Simulation summary

Crystal, Symmetry, Case, Functional, Remark, Result, experimental value
cubic calcium metastannate, -, -, HSE06, -, calculated smallest direct gap 4.003 eV, -
Tl3InGa2C3, P-62m, -, r²SCAN, -, density of states within about 0.2 eV of the Fermi level 0.258 states/eV per atom, -
ZrHf2SSe5, P3m1, +0.5% strain applied along the [0001] axis, r²SCAN, -, calculated band gap 0.66 eV, -
CdMn2O4, Fddd, -, WC, -, net moment 0.00 μB per atom, -
Ti3Mo5CN7, Cm, -, PET-OMAD-S (machine-learned potential), -, volume 9.8 Å³ per atom, -
Cs2PdF6, Fm-3m, -1% uniaxial strain along [111], PBEsol, -, calculated smallest direct gap 2.319 eV, -
tantalum(IV) telluride, P6_3/mmc, -, LDA, without LO-TO splitting, top optical phonon 219 cm⁻¹, -
ordered W0.25Mo0.75Te2, Pmm2, -0.5% strain applied along the [100] axis, PBE, -, calculated smallest direct gap 0.922 eV, -
HfTiSi2, Cmmm, -, MS2, doubtful: it includes the strain energy of another functional's geometry, energy of formation -0.39 eV per atom, -
molybdenum(IV) telluride, -, "two-dimensional structure, +0.5% in-plane biaxial strain", PBEsol, -, ionization potential 4.96 eV, -
Hg2NaAlAs2, Ibam, in the K2NaAlAs2 lattice, PBE+D3, -, calculated band gap 0.00 eV, -
Nb3WO8, C2/m, +0.75% uniaxial strain along [010], PBE, -, "energy relative to the unstrained cell 0.758 meV/atom; uniaxial stress, positive in tension 1.988 GPa", -
YGaAl6N8, Pm, -, HSE06@PBE, -, calculated band gap 4.06 eV, -
EuIn2As2, P6_3/mmc, -, PBE+U, -, largest spin moment on one atom 6.740 μB, -
V3WO8, Cmmm, -, optB86b-vdW, doubtful: it includes the strain energy of another functional's geometry, energy of formation -2.48 eV per atom, -
SnPbSe2, Pmn21, -, rev-vdW-DF2, -, volume 28.3 Å³ per atom, -
CdSn3Te4, Pm-3m, -, AM05, doubtful: it includes the strain energy of another functional's geometry, energy of formation -0.26 eV per atom, -
disodium telluride, Fm-3m, -, MACE-MPA-0+D3(BJ) (machine-learned potential), -, volume 30.4 Å³ per atom, volume 32.42 Å³/atom (diffraction)
trilithium antimonide, P4/mmm, -, PBEsol, -, energy of formation -0.46 eV per atom, -
lithium manganese dioxide, Fddd, -, PBEsol, -, calculated smallest direct gap 0.854 eV, -
beta-quartz germanium(IV) oxide, -, -, optB88-vdW, -, mean electron mass 0.38 electron masses, -
ordered Ta0.5Nb1.5Se3, Pm, -, PBEsol, -, calculated band gap 0.00 eV, -
Ge2Si3, R-3m, +4.5% biaxial strain in the (11-20) plane, Tersoff (force field), -, "energy relative to the unstrained cell 45.85 meV/atom; mean in-plane stress, positive in tension 7.251 GPa", -
MgCuCl4, -, two-dimensional structure, PBEsol, -, mean distance to the nearest neighbour 2.356 Å; height between the outermost atoms 2.982 Å; lattice constant a 3.615 Å; lattice constant b 12.02 Å; mean distance from the Cu site to its 6 nearest neighbours 2.417 Å, -
Mg3Al2N4, C2/c, -1.5% isotropic strain within the (010) plane, HSE06@PBE, -, calculated band gap 4.15 eV, -
ordered W0.5Mo0.5SSe, Pm, -, PBE+D3(BJ), -, lattice constant a 5.561 Å; lattice constant b 3.214 Å; lattice constant c 12.46 Å; density 7.482 g/cm³; mean distance to the nearest neighbour 2.443 Å; β of the conventional cell 90.45 °, -
NiCo2B, Pnma, +0.75% isotropic strain within the (001) plane, PBEsol, -, calculated band gap 0.00 eV, -
LuInN2, P4/mmm, -, PBEsol+D3(BJ), -, volume 12.7 Å³ per atom, -
W2MoO9, Cmmm, at 5 GPa, RPBE, -, calculated smallest direct gap 0.955 eV, -
Sc2ZnSnO6, P-6m2, 8 GPa, PBEsol, -, volume 11.5 Å³ per atom, -
cubic disilver oxide, Pn-3m, -0.8% strain applied along the [110] axis, PBE, without LO-TO splitting, top optical phonon 516 cm⁻¹, "unstrained Ag2O (Pn-3m): highest zone-centre phonon 540 cm⁻¹ (powder, 300 K, far-infrared absorption)"
PtNi7Ge7Si, Cm, "+1.6% biaxial strain in the (001) plane, other dimensions held", PBE, -, density of states within about 0.4 eV of the Fermi level 0.329 states/eV per atom, -